Calculated properties

- Cs2SnCl2I2 in I4/mmm, +1.6% biaxial strain in the (100) plane: DFT-HSE06 c lattice constant 19.64 angstrom, crystal density 3.736 g cm⁻³, nearest-neighbor distance averaged over all atoms 3.209 angstrom, d_min(Sn–first shell) 2.802 angstrom, longest Sn–neighbour distance in the first coordination sphere 2.864 angstrom, ε_zz (z normal to the (100) plane) -0.604 % [measured: unstrained Cs2SnCl2I2 (I4/mmm): a = 5.59, c = 18.898 Å]
- CuAg2AsTe4 in I-4, (110) biaxial strain, ε = +1%: DFT-r2SCAN c lattice constant 12.01 angstrom, crystal density 5.979 g cm⁻³, nearest-neighbor distance averaged over all atoms 2.622 angstrom, d_min(As–first shell) 2.662 angstrom, longest As–neighbour distance in the first coordination sphere 2.671 angstrom, ε_zz (z normal to the (110) plane) -0.953 %
- TiNb2Mn3 intermetallic in P4/mmm, uniaxially strained by -1% along [100]: DFT-r2SCAN c lattice constant 9.077 angstrom, crystal density 8.008 g cm⁻³, nearest-neighbor distance averaged over all atoms 2.609 angstrom, d_min(Mn–first shell) 2.602 angstrom, longest Mn–neighbour distance in the first coordination sphere 2.635 angstrom, average transverse strain 0.211 %
- Al4AsSb3 in P-4m2, -2% uniaxial strain along [100]: DFT-r2SCAN c lattice constant 12.21 angstrom, crystal density 4.139 g cm⁻³, nearest-neighbor distance averaged over all atoms 2.594 angstrom, d_min(Sb–first shell) 2.641 angstrom, longest Sb–neighbour distance in the first coordination sphere 2.656 angstrom, average transverse strain 0.488 %
- ScSr2SbO6 in I4/m, (110) biaxial strain, ε = +0.8%: DFT-r2SCAN c lattice constant 8.191 angstrom, crystal density 5.521 g cm⁻³, nearest-neighbor distance averaged over all atoms 2.123 angstrom, d_min(Sc–first shell) 2.074 angstrom, longest Sc–neighbour distance in the first coordination sphere 2.104 angstrom, ε_zz (z normal to the (110) plane) -0.468 % [measured: unstrained ScSr2SbO6 (tetragonal): density 5.49 g/cm³]
- PbSe2 in I4/mcm, -0.75% uniaxial strain along [100]: DFT-r2SCAN c lattice constant 7.811 angstrom, crystal density 7.416 g cm⁻³, nearest-neighbor distance averaged over all atoms 2.648 angstrom, d_min(Se–first shell) 2.377 angstrom, longest Se–neighbour distance in the first coordination sphere 2.377 angstrom, average transverse strain 0.328 % [measured: unstrained PbSe2 (I4/mcm): a = 6.427, c = 7.703 Å (powder X-ray diffraction)]
- YNi2B2C in I4/mmm, +1.2% biaxial strain in the (100) plane: DFT-r2SCAN c lattice constant 10.54 angstrom, crystal density 6.111 g cm⁻³, nearest-neighbor distance averaged over all atoms 1.857 angstrom, d_min(Y–first shell) 2.488 angstrom, longest Y–neighbour distance in the first coordination sphere 2.488 angstrom, ε_zz (z normal to the (100) plane) -1.220 % [measured: unstrained YNi2B2C (I4/mmm): c = 10.534 Å (298 K)]
- CaNiF6 in R-3, +4.5% uniaxial strain along [1-100]: DFT-r2SCAN c lattice constant 13.84 angstrom, crystal density 3.393 g cm⁻³, nearest-neighbor distance averaged over all atoms 1.837 angstrom, d_min(Ni–first shell) 1.771 angstrom, longest Ni–neighbour distance in the first coordination sphere 1.775 angstrom, average transverse strain -1.255 %
- NaGa4 intermetallic in I4/mmm: DFT-r2SCAN (remark: doubtful: two programs disagree under PBEsol) c lattice constant 11.14 angstrom [measured: a = 4.23, c = 11.272 Å (diffraction)]
- t-ZrO2: DFT-r2SCAN (remark: doubtful: two programs disagree under PBEsol) c lattice constant 5.228 angstrom [measured: a = 3.607, c = 5.176 Å (tetragonal, powder, XRD)]
- Mg4RbP2As in P4/mmm, uniaxially strained by +1.2% along [100]: DFT-HSE06 c lattice constant 10.43 angstrom, crystal density 2.610 g cm⁻³, nearest-neighbor distance averaged over all atoms 2.727 angstrom, d_min(As–first shell) 2.771 angstrom, longest As–neighbour distance in the first coordination sphere 2.784 angstrom, average transverse strain -0.172 %
- indium gallium aluminum nitride (In3GaAlN5) in R3m, (10-10) biaxial strain, ε = +1.5%: DFT-r2SCAN c lattice constant 42.35 angstrom, crystal density 6.101 g cm⁻³, nearest-neighbor distance averaged over all atoms 2.016 angstrom, d_min(Ga–first shell) 1.936 angstrom, longest Ga–neighbour distance in the first coordination sphere 2.052 angstrom, ε_zz (z normal to the (10-10) plane) -1.199 %
- H6O2ICl in R3m: HSE06+D3 (remark: doubtful: two programs disagree under rVV10) c lattice constant 20.39 angstrom
- MnMgC2O6 in R-3, (10-10) biaxial strain, ε = -1.5%: DFT-HSE06 c lattice constant 15.18 angstrom, crystal density 3.429 g cm⁻³, nearest-neighbor distance averaged over all atoms 1.447 angstrom, d_min(Mn–first shell) 2.180 angstrom, longest Mn–neighbour distance in the first coordination sphere 2.209 angstrom, ε_zz (z normal to the (10-10) plane) 1.039 %
- GaAl3N4 in P-4m2, +1% biaxial strain in the (100) plane: DFT-r2SCAN c lattice constant 8.875 angstrom, crystal density 3.965 g cm⁻³, nearest-neighbor distance averaged over all atoms 1.905 angstrom, d_min(Ga–first shell) 1.952 angstrom, longest Ga–neighbour distance in the first coordination sphere 1.959 angstrom, ε_zz (z normal to the (100) plane) -0.468 %
- B2NP in I-42d, uniaxially strained by +2% along [100]: DFT-r2SCAN c lattice constant 8.093 angstrom, crystal density 3.175 g cm⁻³, nearest-neighbor distance averaged over all atoms 1.720 angstrom, d_min(B–first shell) 1.645 angstrom, longest B–neighbour distance in the first coordination sphere 1.656 angstrom, average transverse strain -0.343 %
- rhombohedral Bi2Se3 in R-3m, -1.2% uniaxial strain along [11-20]: r²SCAN+D3(BJ) c lattice constant 29.41 angstrom, crystal density 7.532 g cm⁻³, nearest-neighbor distance averaged over all atoms 2.889 angstrom, d_min(Bi–first shell) 2.844 angstrom, longest Bi–neighbour distance in the first coordination sphere 3.072 angstrom, average transverse strain 0.387 % [measured: unstrained Bi2Se3 (R-3m): density 7.702 g/cm³ (293 K); unstrained Bi2Se3 (rhombohedral, R-3m): a = 4.14, c = 28.701 Å (300 K, hexagonal setting, powder XRD)]
- strontium titanium niobium oxide (Sr2TiNbO6) in I4/m, uniaxially strained by +1% along [110]: DFT-r2SCAN c lattice constant 7.948 angstrom, crystal density 5.435 g cm⁻³, nearest-neighbor distance averaged over all atoms 2.125 angstrom, d_min(Nb–first shell) 1.999 angstrom, longest Nb–neighbour distance in the first coordination sphere 2.017 angstrom, average transverse strain -0.206 %
- potassium calcium cadmium antimonide (K2CaCdSb2) in P-4m2, uniaxially strained by +1.2% along [100]: DFT-HSE06 c lattice constant 8.379 angstrom, crystal density 3.720 g cm⁻³, nearest-neighbor distance averaged over all atoms 3.255 angstrom, d_min(K–first shell) 3.640 angstrom, longest K–neighbour distance in the first coordination sphere 3.907 angstrom, average transverse strain -0.252 %
- Hf2CrIn intermetallic in P4/mmm, uniaxially strained by +1.6% along [100]: DFT-r2SCAN c lattice constant 6.808 angstrom, crystal density 11.41 g cm⁻³, nearest-neighbor distance averaged over all atoms 2.854 angstrom, d_min(Cr–first shell) 2.787 angstrom, longest Cr–neighbour distance in the first coordination sphere 2.787 angstrom, average transverse strain -0.553 %
- hcp Au in P6_3/mmc: DFT-r2SCAN (remark: doubtful: the k-mesh, or the interpolation on it, may be too coarse) c lattice constant 4.872 angstrom [measured: a = 2.9, c = 4.88 Å (diffraction)]
- MgCaPH in R-3m, (11-20) biaxial strain, ε = -1%: DFT-HSE06 c lattice constant 28.87 angstrom, crystal density 2.189 g cm⁻³, nearest-neighbor distance averaged over all atoms 2.250 angstrom, d_min(P–first shell) 2.505 angstrom, longest P–neighbour distance in the first coordination sphere 2.514 angstrom, ε_zz (z normal to the (11-20) plane) 0.553 %
- K2NiF4-type Ca2SiO4, (100) biaxial strain, ε = +2%: DFT-r2SCAN c lattice constant 11.87 angstrom, crystal density 3.764 g cm⁻³, nearest-neighbor distance averaged over all atoms 1.964 angstrom, d_min(Si–first shell) 1.759 angstrom, longest Si–neighbour distance in the first coordination sphere 1.828 angstrom, ε_zz (z normal to the (100) plane) -1.339 % [measured: unstrained Ca2SiO4 (α_HP, I4/mmm): a = 3.564, c = 11.66 Å; unstrained Ca2SiO4 (β, larnite, P21/c): density 3.338 g/cm³ (X-ray density)]
- ZrHfGe2O8 in I-4m2, (100) biaxial strain, ε = -1.5%: DFT-r2SCAN c lattice constant 6.173 angstrom, crystal density 6.563 g cm⁻³, nearest-neighbor distance averaged over all atoms 1.790 angstrom, d_min(Zr–first shell) 2.092 angstrom, longest Zr–neighbour distance in the first coordination sphere 2.297 angstrom, ε_zz (z normal to the (100) plane) 0.921 %